* lutetium(III) oxide, film with its surfaces parallel to the (0001) planes, roughly 12 Å in thickness, outermost O sites occupied by S: HSE06 ionisation energy 8.03 eV
* Si4CGe3 (R3m), neutral Si vacancy (site 3 of 4), 32-atom cell: r2SCAN DOS near E_F (about ±0.4 eV) 0.179 states/eV per atom
* monoclinic Pt4S2SbSe5 (Cm, No. 8), closely spaced dopants: PBE DOS near E_F (about ±0.4 eV) 0.253 states/eV per atom
* MgGeP2 (I-42d), (110) surface, 8.2 Å film: HSE06@PBE calculated minimum direct band gap 1.803 eV [measured: bulk MgGeP2 (sphalerite, F-43m): band gap 2.0 eV]
* CdCl2 (R-3m): r2SCAN+D3(BJ) electron effective mass m* 0.38 mₑ
* triclinic Hg2Mg5ZnS4Te4 (P1, No. 1): MACE-MPA-0+D3(BJ) (machine-learned potential) E_f -0.77 eV/atom
* trigonal magnesium tin nitride (P3m1, No. 156), (11-20) surface plane, 5.1-Å-thick slab: LAK ionisation energy 5.35 eV
* monoclinic SnSSe (Cm, No. 8), nanosheet, 1-layer slab: LDA hole eff. mass (directional harmonic avg.) 0.407 mₑ
* monoclinic ordered W0.5Mo0.5S2 (Cm, No. 8), nanosheet, 1-layer slab: HSE06@PBE calculated electronic band gap 2.35 eV [measured: W0.5Mo0.5S2 (alloy, P63/mmc): optical gap 1.87 eV (1 layer, reflectance contrast at room temperature)]
* A-cerous oxide, (0001) surface plane, 5.9-Å-thick slab: revPBE (remark: doubtful: it includes the strain energy of another functional's geometry) surface energy γ 0.41 J/m²
* rhombohedral NbSSe (R3m, No. 160), nanosheet, 2-layer: optB88-vdW (remark: doubtful) work function 5.89 eV
* tetragonal La2Sb (I4/mmm, No. 139), (100) surface plane, 4.6-Å-thick slab: PBEsol average distance from each atom to its closest neighbor 3.183 Å, height difference between the highest and lowest nuclei in the film 3.156 Å, minimum interatomic distance 3.150 Å
* CoFe, (010) film, about 8 Å thick ({110} on the underlying cubic axes), with Mn for the outermost Fe: PBE work function 4.58 eV
* SnSi2 (I-4m2): PBE lattice parameter a 4.139 Å, c lattice constant 17.63 Å
* InTe (P63/mmc), sheet, 2 layers: GLLB-SC calculated minimum direct band gap 1.760 eV [measured: InTe (P63/mmc): band gap 2.1 eV (film, 1 layer, scanning tunnelling spectroscopy)]
* LiAg, film with its surfaces parallel to the (110) planes, roughly 11 Å in thickness, outermost Li sites occupied by Y: r2SCAN work function 3.01 eV
* hexagonal Ir3PtAg4 (P-6m2, No. 187): revPBE DOS near E_F (about ±0.4 eV) 0.860 states/eV per atom, DOS spin polarization near E_F -9.73 %, maximum local spin moment 0.341 μ_B
* rhombohedral ZrTaC2 (R-3m, No. 166), neutral vacancy on the tantalum sublattice (V_Ta), supercell of 28 atoms: PBEsol mean outward relaxation of the nearest neighbours around the defect 0.104 Å, maximum host-atom displacement Δr_max 0.112 Å
* monoclinic MgCd2HgSe4 (Cm, No. 8), (010) surface plane, 10.7-Å-thick slab: WC ionisation energy 5.71 eV
* tetragonal dinickel boride (I4/mcm, No. 140), (101) surface plane, 8.0-Å-thick slab: PBEsol work function 4.96 eV
* LaNi2As2 (P4/nmm), Si substituting for As (5-fold site), 25% Si: PBE lattice parameter a 4.246 Å, c lattice constant 9.499 Å, mean distance between the dopant and its 5 nearest neighbours 2.415 Å, relative change in volume per atom -1.118 %
* wurtzite boron monophosphide, (11-20) surface plane, 11.2-Å-thick slab: LAK ionisation energy 5.70 eV
* aluminium, film with its surfaces parallel to the (110) planes, roughly 10 Å in thickness, outermost Al sites occupied by Cu: PBEsol DOS near E_F (about ±0.2 eV) 0.327 states/eV per atom
* monoclinic MoReS4 (C2/m, No. 12), nanosheet, 1-layer slab: PBE+D3(BJ) work function 4.48 eV